First-principles data

HSE06 run on AlSc2Hf (P4/mmm) finished: atomic volume = 21.5 Å^3/atom
PBEsol run on AlB₂ (P6/mmm), -1.2% uniaxial strain parallel to [112̄0] finished: atomic volume = 8.4 Å^3/atom
PBEsol run on La5ScRh2Zn4 (I4mm) finished: atomic volume = 23.0 Å^3/atom
r²SCAN run on Al₃BP₄ (P6₃mc) finished: atomic volume = 18.1 Å^3/atom
SevenNet-l3i5 (machine-learned potential) run on TiMoN (P4/nmm) finished: atomic volume = 11.7 Å^3/atom
r²SCAN run on Sc₃Zr (P4/mmm) finished: atomic volume = 24.4 Å^3/atom
HSE06 run on La3PSe2 (C2/m) finished: atomic volume = 27.9 Å^3/atom
r²SCAN run on kesterite Cu₂ZnGeS₄ (I4̄), biaxial ε∥ = +3%, (100) plane finished: atomic volume = 19.0 Å^3/atom
PET-OMat-S (machine-learned potential) run on TaPt₆Al (P4/mmm) finished: atomic volume = 15.5 Å^3/atom
rSCAN run on Be₄Se₃O (P4̄3m) finished: atomic volume = 14.1 Å^3/atom
HSE06 run on MgZn₃SSe₃ (Cm) finished: atomic volume = 23.1 Å^3/atom
PBEsol run on AgPt₂Ga (I4/mmm) finished: atomic volume = 15.1 Å^3/atom
r²SCAN run on ZnAlAsS (R3m) finished: atomic volume = 21.2 Å^3/atom
PBEsol run on ScPdGa (P6̄m2) finished: atomic volume = 16.9 Å^3/atom
r²SCAN run on Cu2CdSiS4 (Pmn21), at 7.5 GPa finished: atomic volume = 17.7 Å^3/atom; vs experimental value: Cu2CdSiS4 (Pmn21) at ambient pressure: volume = 19.24 Å³/atom (diffraction)
BEEF-vdW run on LiCuGa₂Se₄ (I4̄2m), +1% uniaxial strain parallel to [100] finished: atomic volume = 23.5 Å^3/atom
LDA run on In2Ga2AlAs5 (R3m) finished: atomic volume = 24.4 Å^3/atom
MACE-MPA-0 (machine-learned potential) run on monoclinic BaBiO₃ (C2/m) finished: atomic volume = 17.2 Å^3/atom; vs experimental value: volume = 16.42 Å³/atom (diffraction)
r²SCAN+D3(BJ) run on K₂SiH₆ (P3̄m1) finished: atomic volume = 11.8 Å^3/atom
r²SCAN run on AgCuGa2SeSTe2 (P1) finished: atomic volume = 25.1 Å^3/atom
r²SCAN run on Na3Ta2NbO9 (Cmmm) finished: atomic volume = 12.3 Å^3/atom
rVV10 run on Zr3S3Se2Te (Cm), -1.5% biaxial strain in the (001) plane finished: atomic volume = 25.3 Å^3/atom
r²SCAN+D3(BJ) run on ZnPSeS₂ (C2/m) finished: atomic volume = 20.9 Å^3/atom
PBEsol run on GeSiS₄ (I4̄) finished: atomic volume = 22.6 Å^3/atom